DFT results

formula & symmetry & case & theory & remark & result & measured \\
\hline
In2GaBAl4N8 & Cm & - & PET-OMAD-S (machine-learned potential) & - & ΔH$_f$ -0.78 eV atom⁻¹ & - \\
Zn2SiO4 & I-42d & neutral Cu interstitial, 28-atom cell, from the pure elements & PBE & - & defect formation enthalpy ΔH$_f$ 3.88 eV & - \\
zinc oxide (ZnO) & Imm2, orthorhombic & N substituting for O, 25% N-doped, under -4.5% (110) epitaxial strain & mBJ & doubtful & total magnetization of the cell 1 μB & - \\
palladium gallium aluminum germanide (PdGa$_2$Al$_2$Ge) & R3m, rhombohedral & (11$\bar{2}$0) surface, 6.4 Å thick & PBEsol & - & DOS within ~0.2 eV of E$_F$ 0.405 states/eV per atom & - \\
AsIn$_2$P(11$\bar{2}$0) surface & P3m1, trigonal & 10.7 Å thick & HSE03 & - & CBM depth below vacuum 3.98 eV & - \\
InGaS2 & P63mc & sheet, 3 layers & rVV10 & doubtful & valence band maximum below the vacuum level 6.36 eV & - \\
Cd4HgTe5 & I-4 & - & PBE0@PBE & - & calculated direct band gap 1.769 eV & Cd4HgTe5 (alloy, F-43m): band gap 1.05 eV (300 K, optical transmission) \\
CO$_4$Si & P1, triclinic & - & PBEsol & - & electron effective mass m* 0.62 m_0 & - \\
intermetallic SrPb$_3$ & Pm$\bar{3}$m, cubic & - & PBE+D3(BJ) & - & calculated VBM–CBM gap 0.00 eV & band gap 0 eV (a metal, no gap) \\
magnesium zinc oxide (Mg$_3$ZnO$_4$) & Cmmm, orthorhombic & Au substituting for Zn, substitution level 1/4 & PBEsol & - & unit cell dimension a 5.961 Å; unit-cell edge length b 8.719 Å; unit-cell parameter c 2.993 Å; ⟨d⟩ from the doped site to its 6 NNs 2.277 Å; ΔV/V (per-atom volumes) 3.062 % & - \\
Mg$_3$O$_{12}$Si$_2$Sn$_2$Zn & R3, rhombohedral & - & MACE-MPA-0+D3(BJ) (machine-learned potential) & - & B$_0$ 162 GPa & - \\
calcium iridium sulfide (CaIrS$_3$) & Cmcm, orthorhombic & - & SevenNet-l3i5 (machine-learned potential) & - & volume 19.0 Å3/atom & - \\
S$_2$Se$_4$Sn$_3$ & R3, rhombohedral & - & HSE06@PBE & - & calculated VBM–CBM gap 1.26 eV & - \\
rock-salt HfN & Fm-3m & (001) surface, 6.7 Å film & PW91 & doubtful: it includes the strain energy of another functional's geometry & surface formation energy 1.41 J/m^2 & - \\
bilayer iridate Ir$_2$O$_7$Sr$_3$ & Ccce, orthorhombic & neutral Ir vacancy, pure-element reservoirs, 48-atom supercell & PBE & doubtful: it includes the strain energy of another functional's geometry & defect formation enthalpy ΔH$_f$ 0.93 eV & - \\
RuCoNi2Si8 & P4/mmm & - & PBE & - & unit cell dimension a 5.511 Å; unit-cell parameter c 5.402 Å & - \\
CHf$_3$N$_3$Ti(110) surface & P4mm, tetragonal & 9.0 Å thick & PBE & - & vacuum work function 2.52 eV & - \\
Pb$_6$S$_3$Se$_5$Zn$_2$ & Pm, monoclinic & neutral Se-on-S antisite (next to 3 Zn), calculated in a cell of 32 atoms & r2SCAN & - & mean radial shift ⟨Δr⟩ of the defect's first neighbours (negative if inward) 0.092 Å; maximum host-atom displacement Δr$_{max}$ 0.097 Å & - \\
Ge$_2$Si$_5$ & R3m, rhombohedral & Ga substituting for Si (site 3 of 10), substitution level 1/30 & PBEsol & - & unit cell dimension a 3.901 Å; unit-cell parameter c 66.73 Å; ⟨d⟩ from the doped site to its 4 NNs 2.407 Å; ΔV/V (per-atom volumes) 0.397 % & - \\
vanadium niobium oxide (VNbO$_4$) & P$\bar{4}$2$_1$m, tetragonal & (100) surface, 7.1 Å thick & RPBE & - & vacuum work function 5.23 eV & - \\
B2 IK(110) surface & - & 9.2 Å thick & r²SCAN+D4 & doubtful: it includes the strain energy of another functional's geometry & surface formation energy 0.19 J/m^2 & IK (Fm-3m): surface energy 0.139 J/m² ((001) face, extrapolated to 0 K, cleavage or contact angle) \\
niobium vanadium oxide (NbVO$_5$) & Pmn2$_1$, orthorhombic & (100) surface, 3.7 Å thick & PBE & - & average nearest-neighbor distance 1.746 Å; distance between the top and bottom atomic planes of the slab 2.611 Å; shortest interatomic distance 1.619 Å & - \\
GeHfN$_2$O(010) surface & Cc, monoclinic & 12.5 Å thick & PBE & - & CBM depth below vacuum 2.82 eV & - \\
In2GaAs3 & I-4m2 & (100) surface, 8.3 Å film & rev-vdW-DF2 & - & CBM depth below vacuum 4.18 eV & - \\
Sn3SiGe4 & P-43m & Ga substituting for Sn, 1 in 12 & LDA & doubtful & DOS within ~0.4 eV of E$_F$ 0.135 states/eV per atom & - \\
2H-S$_2$Sn & P$\bar{3}$m1, trigonal & Ga substituting for Sn, substitution level 1/9 & PBE+D3(BJ) & - & unit cell dimension a 3.664 Å; unit-cell parameter c 5.571 Å; ⟨d⟩ from the doped site to its 6 NNs 2.504 Å; ΔV/V (per-atom volumes) -3.736 % & - \\
calcium magnesium tungsten oxide (CaMg$_5$W$_2$O$_{12}$) & P$\bar{1}$, triclinic & - & r2SCAN & - & calculated VBM–CBM gap 3.08 eV & - \\
GeS$_2$Sb$_2$Te$_2$ & R3m, rhombohedral & neutral Sb vacancy (next to 6 Te), calculated in a cell of 28 atoms & LDA & doubtful & total magnetization of the cell 0.001 μB; maximum local spin moment 0.000 μB & - \\
tantalum niobium carbide (TaNbC) & P3m1, trigonal & - & WC & - & DOS within ~0.4 eV of E$_F$ 0.387 states/eV per atom & - \\
copper niobium oxide (CuNbO$_3$) & R$\bar{3}$c, rhombohedral & Mo substituting for Nb, substitution level 1/8 & PBEsol & - & unit cell dimension a 5.138 Å; unit-cell parameter c 14.25 Å; ⟨d⟩ from the doped site to its 6 NNs 1.963 Å; ΔV/V (per-atom volumes) -0.508 % & - \\
Ge & P43212 & neutral Ge vacancy (site 1 of 2), 24-atom cell, from the pure elements & PBEsol & doubtful: it includes the strain energy of another functional's geometry & defect formation enthalpy ΔH$_f$ 2.08 eV & - \\
InAlPSb & P3m1 & (11-20) surface, 6.4 Å film & PBE & - & valence band maximum below the vacuum level 4.92 eV & - \\